With SevenNet-l3i5 (machine-learned potential), we obtain for NbSF2 (#123) (remark: without LO-TO splitting) a top zone-centre optical mode of 466 cm^-1.
With DFT-PBE, we obtain for HfC (#225) (in the TiC lattice) (remark: without LO-TO splitting) a top zone-centre optical mode of 606 cm^-1.
With PET-OMat-S (machine-learned potential), we obtain for 2H-SiC ((0001) biaxial strain, ε = -1.5%) (remark: without LO-TO splitting) a top zone-centre optical mode of 819 cm^-1. In experiments on unstrained SiC (3-layer polytype, F-43m), the highest zone-centre phonon is 795 cm⁻¹ (Raman).
With PBE+D3(BJ), we obtain for Sb2Se2Te (#166) ((0001) biaxial strain, ε = -1%) (remark: without LO-TO splitting) a top zone-centre optical mode of 197 cm^-1.
Calculations on ordered CuI0.25Cl0.75 (#215) ((111) biaxial strain, ε = -3%) with DFT (LDA) (remark: without LO-TO splitting) yield a top zone-centre optical mode of 291 cm^-1.
Calculations on Zn4Te3Se (P-43m) with Stillinger-Weber (force field) (remark: without LO-TO splitting) yield a top zone-centre optical mode of 302 cm^-1.
With MACE-MPA-0 (machine-learned potential), we obtain for ZnBe3S2Se2 (#156) (remark: without LO-TO splitting) a top zone-centre optical mode of 575 cm^-1.
Calculations on a sheet of MoS2 (+1% uniaxial strain along the shortest lattice vector) with RPBE (remark: without LO-TO splitting) yield a top zone-centre optical mode of 451 cm^-1.
With SevenNet-l3i5 (machine-learned potential), we obtain for Al4Cu3LiO8 (#5) (remark: without LO-TO splitting) a top zone-centre optical mode of 781 cm^-1.
Calculations on cubic CdRbF3 with DFT-PBE (remark: without LO-TO splitting) yield a top zone-centre optical mode of 375 cm^-1.
With PET-OMAD-S (machine-learned potential), we obtain for Al2CS (#160) (+1% strain along [1-100], no Poisson relaxation) (remark: without LO-TO splitting) a top zone-centre optical mode of 723 cm^-1.
With MACE-MPA-0 (machine-learned potential), we obtain for Al2Ga3N2As3 (#160) (remark: without LO-TO splitting) a top zone-centre optical mode of 650 cm^-1.
With DFT-PBE, we obtain for RuW2 (#164) (remark: without LO-TO splitting) a top zone-centre optical mode of 176 cm^-1.
Calculations on ordered Ge0.25Si0.75 (#156) with PET-MAD-S 1.6 (machine-learned potential) (remark: without LO-TO splitting) yield a top zone-centre optical mode of 491 cm^-1. As measured, Ge0.25Si0.75 (diamond-type random alloy, Fd-3m) has a highest zone-centre phonon of 502 cm⁻¹ (film, 300 K, Raman scattering).
Calculations on ZrWSe4 (#187) with GFN1-xTB (tight binding) (remark: without LO-TO splitting) yield a top zone-centre optical mode of 271 cm^-1.
With DFT-PBE, we obtain for rock-salt ZrC (pressure: 5 GPa) (remark: without LO-TO splitting) a top zone-centre optical mode of 440 cm^-1. In experiments on ZrC (Fm-3m) at ambient pressure, the zone-centre TO phonon is 13 THz (zone-centre optical mode, TO and LO not distinguished).
Calculations on ZrSiC2 (#123) with DFT-PBEsol (remark: without LO-TO splitting) yield a top zone-centre optical mode of 658 cm^-1.
With DFT (LDA), we obtain for TiSi (Cmmm) (+1.5% biaxial strain in the (001) plane) (remark: without LO-TO splitting) a top zone-centre optical mode of 367 cm^-1.
Calculations on α-quartz-type CO2 with DFT (r2SCAN) (remark: without LO-TO splitting) yield a top zone-centre optical mode of 1193 cm^-1. Measurements on CO2 (alpha-CO2 (cubic), Pa-3) find a highest zone-centre phonon of 2344 cm⁻¹ (film, 65 K, infrared transmission spectroscopy).
Calculations on AsBi3 (#8) with rVV10 (remark: without LO-TO splitting) yield a top zone-centre optical mode of 145 cm^-1.
Calculations on AlPS4 (#112) ((001) biaxial strain, ε = +2%) with PBE+D3(BJ) (remark: without LO-TO splitting) yield a top zone-centre optical mode of 574 cm^-1.
With DFT-PBE, we obtain for TiSiO4 (#216) (remark: without LO-TO splitting) a top zone-centre optical mode of 1045 cm^-1.
Calculations on Al3MgB8 (#47) ((001) biaxial strain, ε = +3.6%) with DFT-PBEsol (remark: without LO-TO splitting) yield a top zone-centre optical mode of 948 cm^-1.
With GFN1-xTB (tight binding), we obtain for AlGa2P3 (#119) ((001) biaxial strain, ε = -1.6%) (remark: without LO-TO splitting) a top zone-centre optical mode of 397 cm^-1.